When orthorhombic rubidium thallium telluride RbTlTe [Pnma] is calculated with DFT-PBEsol, the calculated density is 5.667 g cm⁻³, the mean nearest-neighbor separation is 3.307 Å, the cell parameter a is 8.117 Å, the lattice constant b is 5.104 Å, the cell length c is 11.81 Å and the ⟨d⟩ from the Rb site to its 4 NNs is 3.614 Å. When Al2TaPO8 [P2] is calculated with DFT-r2SCAN, the calculated density is 6.053 g cm⁻³, the mean nearest-neighbor separation is 1.774 Å, the cell parameter a is 4.357 Å, the lattice constant b is 5.264 Å, the cell length c is 4.710 Å and the angle between the a and c axes of the conventional cell is 90.26 deg. When orthorhombic ordered Hf0.25Zr0.75O2 [Immm] is calculated with DFT-PBE, the calculated density is 6.182 g cm⁻³, the mean nearest-neighbor separation is 2.106 Å, the cell parameter a is 6.511 Å, the lattice constant b is 6.915 Å, the cell length c is 6.922 Å and the ⟨d⟩ from the Zr site to its 6 NNs is 2.116 Å. In experiments on K2S3 (Cmc21), the density is 2.146 g/cm³ (X-ray density) and a = 7.309, b = 9.914, c = 7.473 Å (diffraction, on the paper's own axes). When K2S3 [Cmc21] is calculated with DFT-PBE, the calculated density is 2.033 g cm⁻³, the mean nearest-neighbor separation is 2.537 Å, the cell parameter a is 7.341 Å, the lattice constant b is 10.23 Å, the cell length c is 7.586 Å and the first-shell ⟨d⟩ at the K site is 3.343 Å. Measurements on SiC (6H, P63mc) find a density of 3.22 g/cm³ (ceramic, 298 K, hot-pressed SiC-N grade, minor sintering additives, about 0.6 wt% O). When monoclinic silicon carbide [C2/m] is calculated with DFT-r2SCAN, the calculated density is 3.076 g cm⁻³, the mean nearest-neighbor separation is 1.760 Å, the cell parameter a is 10.14 Å, the lattice constant b is 3.095 Å, the cell length c is 5.589 Å and the angle between the a and c axes of the conventional cell is 99.28 deg. We ran DFT-PBEsol on trigonal Cd5HgS3Se3 [P3m1] and found that its calculated density is 5.726 g cm⁻³, its mean nearest-neighbor separation is 2.568 Å, its cell parameter a is 4.213 Å, its cell length c is 20.67 Å and its ⟨d⟩ from the Hg site to its 4 NNs is 2.605 Å. We ran DFT-PBEsol on trigonal ordered Si0.125Ge0.875 [P3m1] and found that its calculated density is 4.984 g cm⁻³, its mean nearest-neighbor separation is 2.427 Å, its cell parameter a is 3.977 Å, its cell length c is 13.05 Å and its ⟨d⟩ from the Si site to its 4 NNs is 2.415 Å. In the lab, SrAuBi (P63/mmc) shows a = 4.795, c = 8.677 Å (diffraction). When SrAuBi [P63/mmc] is calculated with DFT-PBE, the calculated density is 8.872 g cm⁻³, the mean nearest-neighbor separation is 3.084 Å, the cell parameter a is 4.897 Å, the cell length c is 8.896 Å and the ⟨d⟩ from the Au site to its 3 NNs is 2.827 Å. As measured, LaB4 (P4/mbm) has a density of 5.396 g/cm³ (UB4 type, single crystal, X-ray density) and a = 7.323, c = 4.181 Å (tetragonal). When tetragonal lanthanum tetraboride [P4/mbm] is calculated with DFT-r2SCAN, the calculated density is 5.394 g cm⁻³, the mean nearest-neighbor separation is 1.977 Å, the cell parameter a is 7.319 Å, the cell length c is 4.187 Å and the ⟨d⟩ from the La site to its 18 NNs is 2.919 Å. In experiments on Ir (Fm-3m), the density is 22.5 g/cm³ (fcc, 293 K) and a = 3.83 Å (fcc, 298 K). When iridium is calculated with DFT-PBE, the calculated density is 21.99 g cm⁻³, the mean nearest-neighbor separation is 2.738 Å, the cell parameter a is 3.872 Å and the ⟨d⟩ from the Ir site to its 12 NNs is 2.738 Å. We ran rev-vdW-DF2 on trigonal HfSiCSn [P3m1] and found that its calculated density is 7.896 g cm⁻³, its mean nearest-neighbor separation is 2.323 Å, its cell parameter a is 3.213 Å, its cell length c is 23.81 Å and its first-shell ⟨d⟩ at the Hf site is 2.821 Å. When rhombohedral ordered In0.8Ga0.2P [R3m] is calculated with DFT-PBE, the calculated density is 4.481 g cm⁻³, the mean nearest-neighbor separation is 2.518 Å, the cell parameter a is 4.152 Å, the cell length c is 50.92 Å and the ⟨d⟩ from the P site to its 4 NNs is 2.545 Å. We ran DFT-PBEsol on rhombohedral magnesium ditelluride [R-3m] and found that its calculated density is 4.789 g cm⁻³, its mean nearest-neighbor separation is 2.835 Å, its cell parameter a is 4.503 Å, its cell length c is 16.56 Å and its first-shell ⟨d⟩ at the Te site is 2.784 Å. We ran DFT-PBE on tetragonal ordered SnS0.5Te0.5 [P4/mmm] and found that its calculated density is 5.628 g cm⁻³, its mean nearest-neighbor separation is 3.081 Å, its cell parameter a is 4.357 Å, its cell length c is 6.172 Å and its ⟨d⟩ from the Sn site to its 6 NNs is 3.083 Å. We ran DFT-PBEsol on CuAuRe2O8 [I-4] and found that its calculated density is 8.194 g cm⁻³, its mean nearest-neighbor separation is 1.832 Å, its cell parameter a is 5.489 Å, its cell length c is 10.23 Å and its ⟨d⟩ from the Cu site to its 8 NNs is 2.445 Å. Experimentally, LuAgSn (P-62m) has a = 7.238, c = 4.425 Å (polycrystal, X-ray diffraction). When hexagonal intermetallic LuAgSn [P-62m] is calculated with DFT-r2SCAN, the calculated density is 9.872 g cm⁻³, the mean nearest-neighbor separation is 2.899 Å, the cell parameter a is 7.267 Å, the cell length c is 4.430 Å and the ⟨d⟩ from the Lu site to its 15 NNs is 3.395 Å.